DFT results

At the optB86b-vdW level, ZrGe in Fm-3m shows an atomic volume of 20.4 A^3/atom.

At the PET-MAD-S 1.6 (machine-learned potential) level, Sr2HfZrO6 in P4/mmm (at 2 GPa) shows an atomic volume of 13.9 A^3/atom.

According to TPSS, rock-salt YSe in Fm-3m has an atomic volume of 23.9 A^3/atom. As measured, YSe (Fm-3m) has a volume of 23.19 Å³/atom (diffraction).

At the MACE-MPA-0 (machine-learned potential) level, tetragonal rutile SnO$_2$ (under biaxial strain of +2% in the (001) plane) shows an atomic volume of 12.9 A^3/atom. Measurements on unstrained SnO2 (P42/mnm) find a volume of 11.91 Å³/atom (diffraction).

At the rigid-ion Morse (force field) level, ordered Mg$_2$Sn$_{0.5}$Si$_{0.5}$O$_4$ in P3m1 shows an atomic volume of 11.7 A^3/atom.

At the GFN1-xTB (tight binding) level, face-centered cubic Ir (5 GPa) shows an atomic volume of 14.9 A^3/atom. Measurements on Ir (Fm-3m) at ambient pressure find a volume of 14.15 Å³/atom (diffraction).

According to DFT (LDA), FeO in Fm-3m (+2.4% biaxial strain in the (111) plane) has an atomic volume of 9.3 A^3/atom. In the lab, unstrained FeO (Fm-3m) shows a volume of 10.12 Å³/atom (298 K, diffraction).

According to DFT (PBE), Al$_4$N$_3$F$_3$ in C2 (under biaxial strain of -1% in the (001) plane) has an atomic volume of 9.8 A^3/atom.

According to DFT (PBEsol), ZrGeSiO6 in P2 has an atomic volume of 18.4 A^3/atom.

According to DFT (PBEsol), Heusler MnNi$_2$Al has an atomic volume of 11.6 A^3/atom.

According to LAK, ordered Sn$_{0.2}$Si$_{0.8}$C in R3m (under biaxial strain of -1.5% in the (0001) plane) has an atomic volume of 11.3 A^3/atom.

At the DFT (LDA) level, GeO in P4/nmm shows an atomic volume of 13.0 A^3/atom.

According to DFT (PBEsol), NbP in I41md (-3% uniaxial strain along [110]) has an atomic volume of 15.3 A^3/atom.

At the SevenNet-l3i5 (machine-learned potential) level, ZnGeCSe in I212121 (+4.5% biaxial strain in the (100) plane) shows an atomic volume of 18.2 A^3/atom.

According to PBE+D3(BJ), MoTaS2Se2 in P-6m2 has an atomic volume of 19.2 A^3/atom.

According to MACE-MPA-0 (machine-learned potential), YAl$_3$N$_4$ in C2/m has an atomic volume of 12.2 A^3/atom.

At the PET-OMAD-S (machine-learned potential) level, Rh in Fm-3m (3 GPa) shows an atomic volume of 13.3 A^3/atom. Experiment gives Rh (Fm-3m) at ambient pressure a volume of 13.75 Å³/atom (diffraction).

At the rev-vdW-DF2 level, BN in P-6m2 (-3% [11-20] uniaxial strain) shows an atomic volume of 8.6 A^3/atom. As measured, unstrained BN (F-43m) has a volume of 5.91 Å³/atom (diffraction).

At the PET-OMAD-S (machine-learned potential) level, CsO$_3$Br in R3m shows an atomic volume of 19.7 A^3/atom.

According to DFT (PBE), TaNbN2 in P-6m2 has an atomic volume of 10.7 A^3/atom.

According to DFT (PBE), Pt$_2$PdNiSi$_4$ in Pm has an atomic volume of 14.5 A^3/atom.

According to DFT (PBE), Li$_2$TaVO$_6$ in R-3 has an atomic volume of 10.1 A^3/atom.

According to RPBE, Cs$_2$HfMgBr$_6$ in P-3m1 has an atomic volume of 36.7 A^3/atom.

At the PBE+D3(BJ) level, As in P4/mmm shows an atomic volume of 19.5 A^3/atom. Measurements on As (R-3m) find a volume of 21.53 Å³/atom (diffraction).

According to PET-OMat-S+D3(BJ) (machine-learned potential), AgAuF$_4$ in I4/mcm (under biaxial strain of -1% in the (001) plane) has an atomic volume of 14.9 A^3/atom. In experiments on unstrained AgAuF4 (I4/mcm), the volume is 15.12 Å³/atom (diffraction).

At the DFT (PBE) level, YBO$_3$ in R-3c shows an atomic volume of 8.5 A^3/atom. Experiment gives YBO3 (Cmcm) a volume of 10.89 Å³/atom (diffraction).

At the DFT (PBEsol) level, ordered Li$_{0.5}$Na$_{0.5}$Cl in R-3m (9 GPa) shows an atomic volume of 15.8 A^3/atom.

According to DFT (PBE), MnFe3 in Pm-3m (+0.5% biaxial strain in the (001) plane) (remark: doubtful) has an atomic volume of 10.5 A^3/atom.

At the DFT (LDA) level, ordered Sc$_{0.25}$In$_{0.75}$N in Cm shows an atomic volume of 14.8 A^3/atom.

According to PET-MAD-S 1.6 (machine-learned potential), Ag$_4$AsF in R-3m has an atomic volume of 17.3 A^3/atom.

At the DFT (PBEsol) level, La11Ni4In9 in Cmmm shows an atomic volume of 26.0 A^3/atom.

According to DFT (PBEsol), CdPbTe$_2$ in P3m1 has an atomic volume of 39.5 A^3/atom.